compound & space group & system & functional & remark & ω_max(Γ) [cm^-1] & experiment \\
\hline
GaPdS8W4 & F-43m & - & PET-OMat-S (machine-learned potential) & without LO-TO splitting & 564 & - \\
MnLi2SiTe4 & I-42m & - & DFT-PBEsol & without LO-TO splitting & 369 & - \\
Co2NiPt2 & Imm2 & - & EAM (force field) & without LO-TO splitting & 270 & - \\
InLiO6Pb2 & P-31m & - & MACE-MPA-0 (machine-learned potential) & without LO-TO splitting & 550 & - \\
CO2 & Pbcn & pressure: 8 GPa & DFT (LDA) & without LO-TO splitting & 2426 & CO2 (alpha-CO2 (cubic), Pa-3): highest zone-centre phonon = 2344 cm⁻¹ (film, 65 K, infrared transmission spectroscopy) \\
AsGaP3Sb3 & Pm & - & PET-OMat-S (machine-learned potential) & without LO-TO splitting & 296 & - \\
Ni7Ta & P-6m2 & - & DFT (r2SCAN) & without LO-TO splitting & 292 & - \\
BaHgSi & P6_3/mmc & - & DFT (LDA) & without LO-TO splitting & 279 & - \\
CoPd2Ti & P4/mmm & - & MACE-MPA-0 (machine-learned potential) & without LO-TO splitting & 225 & - \\
C7H6N4S & P-1 & - & rVV10 & without LO-TO splitting & 3056 & - \\
LaRuSiSn & P2_1/m & - & DFT-PBEsol & without LO-TO splitting & 403 & - \\
BiHf2Ti & Cmcm & - & PET-MAD-S 1.6 (machine-learned potential) & without LO-TO splitting & 183 & - \\
Br6CdSn & R-3 & - & PET-OMAD-S (machine-learned potential) & without LO-TO splitting & 191 & - \\
Fe2Pu & P6_3/mmc & - & DFT-PBEsol & without LO-TO splitting & 368 & - \\
AuCo2NiPt4 & P4mm & - & PET-OMat-S (machine-learned potential) & without LO-TO splitting & 234 & - \\
Ge2NiV2 & C2/m & - & SevenNet-l3i5 (machine-learned potential) & without LO-TO splitting & 323 & - \\
IrNi2Ta & P4/mmm & - & DFT-PBEsol & without LO-TO splitting & 244 & - \\
Co2GeNi & P4/mmm & - & MACE-MPA-0 (machine-learned potential) & doubtful: it relaxed to a cell whose proportions differ from the given one's by over 8%; without LO-TO splitting & 243 & - \\
Mn7Os & I4/mmm & - & SevenNet-0 (machine-learned potential) & without LO-TO splitting & 263 & - \\
CS2 & P42/mnm & at 4.5 GPa & DFT (LDA) & without LO-TO splitting & 1526 & CS2 (Cmce) at ambient pressure: highest zone-centre phonon = 1530 cm⁻¹ (ATR infrared) \\
TaVW6 & Cmmm & - & hybrid DFT (HSE06) & without LO-TO splitting & 290 & - \\
Co3NiTa4 & Amm2 & - & DFT (r2SCAN) & without LO-TO splitting & 240 & - \\
Zr3TaSn2 & P-3m1 & - & DFT-PBEsol & without LO-TO splitting & 223 & - \\
AsMoO2Sr & P4/mmm & - & PET-OMAD-S (machine-learned potential) & without LO-TO splitting & 431 & - \\